{"compound": "ScNaTe2", "space_group": "R3m, #160", "method": "GW (G0W0 from r2SCAN)", "calculated smallest direct gap [eV]": 2.574}
{"compound": "ZrNbGa4", "space_group": "F-43m, #216", "method": "PBEsol+DMFT", "largest lasting moment of a d shell in the paramagnet [μB]": 0.053, "largest instantaneous moment of a d shell [μB]": 1.738, "mass enhancement of the quasiparticles": 1.043}
{"compound": "Ga2Al2N3P", "space_group": "Cmm2", "system": "+1.5% biaxial strain in the (001) plane, other dimensions held", "method": "LDA", "calculated smallest direct gap [eV]": 0.279}
{"compound": "ZnHfS2O", "space_group": "Cc, #9", "method": "RS-DDH", "calculated band gap [eV]": 2.28}
{"compound": "Ru2CuPtO8", "space_group": "Immm, #71", "method": "PET-OMat-S (machine-learned potential)", "volume [Å³ per atom]": 10.7}
{"compound": "NbS (niobium(II) sulfide)", "space_group": "P6_3/mmc, #194", "system": "wurtzite-type initial configuration", "lab value": "volume = 15.42 Å³/atom (diffraction)", "method": "r2SCAN", "volume [Å³ per atom]": 18.8}
{"compound": "W2SO5", "space_group": "P4mm", "method": "LDA", "hole mass (harmonic mean over directions) [m_e]": 1.305}
{"compound": "NaKPdC2", "space_group": "P3m1", "method": "MACE-MPA-0 (machine-learned potential)", "elastic constant C11 [GPa]": 36.54, "elastic constant C12 [GPa]": 24.05, "elastic constant C13 [GPa]": 14.45, "elastic constant C33 [GPa]": 282.9, "elastic constant C44 [GPa]": 2.42}
{"compound": "BaGe2O5", "space_group": "P-1", "method": "PBEsol", "static dielectric constant": 14.7}
{"compound": "HfZn3", "space_group": "Pm-3m, #221", "method": "PBEsol", "formation energy [eV per atom]": -0.20}
{"compound": "Li3PO4 (lithium orthophosphate)", "space_group": "P-43m, #215", "lab value": "Li3PO4 (Pnma): volume = 9.85 Å³/atom (diffraction)", "method": "LDA", "volume [Å³ per atom]": 14.6}
{"compound": "K2MgSiS4", "space_group": "I-42m", "method": "TM", "hole mass (harmonic mean over directions) [m_e]": 1.367}
{"compound": "NiPtGe", "space_group": "F-43m, #216", "system": "using the PdPtGe cell parameters", "method": "PBEsol", "density of states within about 0.2 eV of the Fermi level [states/eV per atom]": 0.637, "mean Fermi velocity [10⁵ m/s]": 4.743, "largest spin moment on one atom [μB]": 0.000}
{"compound": "Y8Si5C", "space_group": "I-4", "method": "r2SCAN+SOC", "density of states within about 0.4 eV of the Fermi level [states/eV per atom]": 0.340}
{"compound": "Ge5SSe2Te2", "space_group": "R3m, #160", "system": "under biaxial strain of +2% in the (0001) plane", "method": "r2SCAN", "volume [Å³ per atom]": 25.1}
{"compound": "Y6NbO12", "space_group": "R-3, #148", "method": "revTPSS", "density of states within about 0.4 eV of the Fermi level [states/eV per atom]": 0.585}
{"compound": "Ba2NiGe", "space_group": "R3m, #160", "method": "HSE06", "calculated band gap [eV]": 0.00}
{"compound": "K2NaLiS2", "space_group": "P-4m2", "method": "LC-ωPBE", "calculated band gap [eV]": 9.05}
{"compound": "VFeCoSi", "space_group": "F-43m, #216", "system": "using the VFeCoGa cell parameters", "method": "optB88-vdW+SOC", "calculated band gap [eV]": 0.00}
{"compound": "MgZnTe2", "space_group": "I-42d, #122", "system": "under biaxial strain of +1% in the (110) plane", "method": "r2SCAN", "remark": "without LO-TO splitting", "highest zone-center phonon [cm⁻¹]": 257}
{"compound": "In4AlN3Sb2", "space_group": "Imm2", "method": "PET-OMat-S (machine-learned potential)", "volume [Å³ per atom]": 21.5}
{"compound": "Zr3P2O3", "space_group": "Cmcm, #63", "method": "PBEsol", "remark": "without LO-TO splitting", "highest zone-center phonon [cm⁻¹]": 631}
{"compound": "Sr3Ag2Zn2P4", "space_group": "P-3m1, #164", "method": "optB88-vdW", "density of states within about 0.4 eV of the Fermi level [states/eV per atom]": 0.106}
{"compound": "LaVO4 (lanthanum orthovanadate)", "space_group": "I4_1/a, #88", "system": "P = 1.5 GPa", "lab value": "LaVO4 (monoclinic monazite, P21/c) at ambient pressure: band gap = 3.5 eV (powder)", "method": "DD-RSH-CAM", "calculated band gap [eV]": 6.16}
{"compound": "rhombohedral perovskite BiAlO3", "system": "under biaxial strain of +2.4% in the (11-20) plane", "method": "optB88-vdW", "calculated smallest direct gap [eV]": 2.832}
{"compound": "AgRuGa", "space_group": "Pmmm, #47", "method": "PBEsol", "remark": "without LO-TO splitting", "highest zone-center phonon [cm⁻¹]": 312}
{"compound": "KNaAg2Se2", "space_group": "P-3m1, #164", "method": "HSE06", "lattice constant a [Å]": 4.536, "lattice constant c [Å]": 8.468, "density [g/cm³]": 4.797, "mean distance to the nearest neighbour [Å]": 2.857}
{"compound": "CuAgSn", "space_group": "P4/nmm", "method": "r2SCAN", "density of states within about 0.2 eV of the Fermi level [states/eV per atom]": 0.372, "Drude plasma energy (mean over directions) [eV]": 7.528, "Drude plasma energy (in the basal plane) [eV]": 7.844, "Drude plasma energy (along c) [eV]": 6.853, "resistivity times mean free path, ρλ (mean over directions) [10⁻¹⁶ Ω m²]": 9.713, "resistivity times mean free path, ρλ (in the basal plane) [10⁻¹⁶ Ω m²]": 8.938}
{"compound": "TiIrCoAl", "space_group": "F-43m, #216", "method": "PET-OMat-S (machine-learned potential)", "formation energy [eV per atom]": -0.82}
{"compound": "Ag2O3 (silver sesquioxide)", "space_group": "Fdd2, #43", "system": "[001] axis strained by +3%, remaining dimensions unchanged", "method": "PBEsol", "energy relative to the unstrained cell [meV/atom]": 2.515, "uniaxial stress, positive in tension [GPa]": 2.078}
{"compound": "CoPdAg2In", "space_group": "P3m1", "system": "+2.4% biaxial strain in the (0001) plane", "method": "r2SCAN+rVV10", "density of states within about 0.2 eV of the Fermi level [states/eV per atom]": 0.486, "spin polarisation near the Fermi level [%]": -27.80, "largest spin moment on one atom [μB]": 2.109, "energy relative to the unstrained cell [meV/atom]": 10.77, "mean in-plane stress, positive in tension [GPa]": 3.916}
{"compound": "AgCuHgGeSe4", "space_group": "I-4, #82", "system": "under biaxial strain of +1% in the (100) plane, other dimensions fixed", "method": "HISS", "calculated band gap [eV]": 0.89}